Task: estimate the PBE result for Tb3O4I (space group Cmcm).
Answer: mass density 7.51 g/cm3 and E_compound − E_competing phases 14 meV per atom

Q: What does LDA give for delafossite NdCuO2 (compare: mixture) (remark: 4f levels left out)?
A: The volume in the local-density approximation is 16.47 Å3/atom and the LDA-calculated formation enthalpy ΔHf at 0 K is -2.429 eV/atom.
Experimentally, NdCuO2 (R-3m) has a volume of 16.99 Å³/atom (diffraction).

Task: estimate the r2SCAN result for the lanthanum gold arsenide LaAuAs (space group P6_3/mmc).
Answer: shear modulus 36 GPa and Young's modulus 93 GPa

Q: What does r2SCAN+D4 give for (C6O2Cl4)(Cl2) (space group P2_1/c)?
A: The mass density is 2.06 g/cm3 and the E_compound − E_competing phases is 221 meV per atom.

Q: What does r2SCAN give for LiAs3Se5 (space group P-1)?
A: The net Bader charge of selenium is -0.52 e.

Task: estimate the PBEsol, harmonic result for the holmium silver silicide HoAg2Si2 (space group I4/mmm).
Answer: PBEsol frequency of the lowest zone-center optical mode (imaginary given as negative) 93 cm-1, highest zone-centre vibrational frequency in PBEsol neglecting LO–TO splitting 496 cm-1, lowest cell-doubling zone-boundary phonon frequency from PBEsol (imaginary frequencies given as negative) 64 cm-1, most negative imaginary-mode wavenumber calculated with the PBEsol functional (0 if none) 0 cm-1, upper edge of the PBEsol phonon spectrum 496 cm-1 and ⟨ωph⟩ from PBEsol 182 cm-1

Task: estimate the r2SCAN+rVV10 result for Si2O3ClF (space group P3).
Answer: net spin moment 0.0 μB per atom

Task: estimate the r2SCAN result for NbBe3 (space group R-3m).
Answer: shear modulus 136 GPa and Young's modulus 316 GPa